Benchmark for C4H6AgN3 (I-42d)

Volume
- calculated, r2SCAN+rVV10: 9.67 Å³/atom
- measured: 10.36 Å³/atom (291 K, diffraction)